Calculations on Ac2O7Ti2 (Pnma) with DFT-r2SCAN yield a V/N of 13.3 Å³/atom. With rev-vdW-DF2, we obtain for F3N (Pa-3) a V/N of 15.6 Å³/atom. With DFT-r2SCAN, we obtain for Be3Ni (Fm-3m) a V/N of 8.3 Å³/atom. Calculations on Sc6Os6Ge4BAs (P-62m) with DFT-r2SCAN yield a V/N of 15.5 Å³/atom. Calculations on AlN (P3m1) with DFT-r2SCAN yield a V/N of 10.4 Å³/atom. Experiment gives AlN (P63mc) a volume of 10.43 Å³/atom (diffraction). Calculations on B2O3-II with DFT-HSE06 yield a V/N of 7.4 Å³/atom. In the lab, B2O3 (P3121) shows a volume of 9.05 Å³/atom (diffraction). With DFT-r2SCAN, we obtain for P7V4 (P-42m) a V/N of 13.4 Å³/atom. Calculations on Rb3MoO4 (P21/c) with r²SCAN+U yield a V/N of 20.9 Å³/atom. With DFT-r2SCAN, we obtain for BeP2Si (Pca21) a V/N of 16.7 Å³/atom. Calculations on PtAu3 (P63/mmc) with DFT-r2SCAN yield a V/N of 16.9 Å³/atom. With DFT-r2SCAN, we obtain for DyHg2Zr (Fm-3m) a V/N of 23.3 Å³/atom. Calculations on MgP2S6Zn (P-31c) with HSE06+D3 yield a V/N of 19.2 Å³/atom. Calculations on MgNiO6Pr2 (P31c) with DFT-r2SCAN yield a V/N of 11.7 Å³/atom. Calculations on Sc2Ti2O7 (Cm) with DFT-r2SCAN yield a V/N of 12.3 Å³/atom. With r²SCAN+U, we obtain for InMo(BO3)2 (R-3) a V/N of 10.3 Å³/atom. Calculations on BiCs2F6K (Fm-3m) with r²SCAN+rVV10 yield a V/N of 21.5 Å³/atom. Measurements on it find a volume of 21.83 Å³/atom (diffraction). Calculations on Nb3B2 (P4/mbm) with DFT-r2SCAN yield a V/N of 12.7 Å³/atom. Calculations on Ba4CrO12ScW2 (R-3m) with SCAN yield a V/N of 13.2 Å³/atom. With DFT-r2SCAN, we obtain for PdPt2 (P63/mmc) a V/N of 15.2 Å³/atom. Calculations on Mg6SbSn2 (P-3m1) with DFT-r2SCAN yield a V/N of 25.9 Å³/atom. Calculations on Mg13Ni10O24 (P-1) with r²SCAN+U yield a V/N of 9.3 Å³/atom. Calculations on As2BiCs5Si (P21/m) with DFT-r2SCAN yield a V/N of 43.5 Å³/atom. With DFT-HSE06, we obtain for Sc2WO6 (P42/mnm) a V/N of 11.7 Å³/atom. Calculations on AgTe3YZn (R3m) with DFT-r2SCAN yield a V/N of 30.8 Å³/atom. With r²SCAN+U, we obtain for LiMoO3 (Cc) a V/N of 10.2 Å³/atom. Calculations on rhombohedral AlLaO3 (R-3c) with DFT-r2SCAN yield a V/N of 10.9 Å³/atom. Measurements on AlLaO3 (R-3c) find a volume of 11.05 Å³/atom (diffraction). With SCAN, we obtain for CuGe3Si (P-3m1) a V/N of 19.6 Å³/atom. With DFT-r2SCAN, we obtain for Lu4Ir7As6 (Im-3m) a V/N of 16.8 Å³/atom. With r²SCAN+rVV10, we obtain for TaNb2Bi (P42/mmc) a V/N of 19.0 Å³/atom. Calculations on Hg3O12SrTi4 (R3) with DFT-r2SCAN yield a V/N of 11.6 Å³/atom. Calculations on HfO9V3 (Cc) with r²SCAN+U yield a V/N of 16.8 Å³/atom. Calculations on AgBi3PbTe3 (Pm-3m) with r²SCAN+rVV10 yield a V/N of 31.3 Å³/atom.